We ran RPBE on cubic C in Fd3̄m and found that its lattice constant a is 3.589 Å. In the lab, C (Fd-3m) shows a = 3.56 Å (diamond, 298 K). When trigonal Mn₂ZnAs₂ (manganese zinc arsenide) in P3̄m1 is calculated with r²SCAN0 (remark: in its own antiferromagnetic order), the net magnetic moment is 0.0 μB/atom. We ran HSE06+D3 on Sn2P2S6 in Pc and found that its formation energy is -0.4 eV/atom. We ran revPBE on rocksalt NaI and found that its lattice constant a is 6.683 Å. Measurements on it find a = 6.473 Å. We ran r²SCAN+D3 on perovskite BaZrS3 in Pnma and found that its formation energy is -2.2 eV/atom. When hexagonal Ta₄AlC₃ (tantalum aluminum carbide) in P6₃/mmc is calculated with RPBE, the formation energy is -0.6 eV/atom. When Cs2CdGe3S8 in P212121 is calculated with vdW-DF3-opt2, the formation energy is -0.7 eV/atom. We ran vdW-DF3-opt2 on FeB-type TiB and found that its formation energy is -0.9 eV/atom. As measured, TiB (Pnma) has a formation enthalpy of -160.2 kJ/mol, or -0.8302 eV/atom (orthorhombic, 298 K). We ran B3LYP on AlB2-type YB₂ and found that its formation energy is -0.6 eV/atom. We ran DFT-r2SCAN on monoclinic OsO₄ (osmium oxide) in C2/c and found that its volume is 16 Å³/atom. Measurements on OsO4 (C2) find a volume of 16.43 Å³/atom (diffraction). We ran optB86b-vdW on Cs3As in P63cm and found that its lattice constant a is 10.662 Å and its lattice constant c is 11.104 Å. As measured, Cs3As (P63cm) has a = 10.783, c = 11.147 Å (single crystal, 293 K, single-crystal X-ray diffraction). We ran DFT-r2SCAN on rhombohedral PrAlO₃ and found that its elastic constant C33 is 434 GPa, its elastic constant C44 is 130 GPa and its elastic constant C66 is 120 GPa.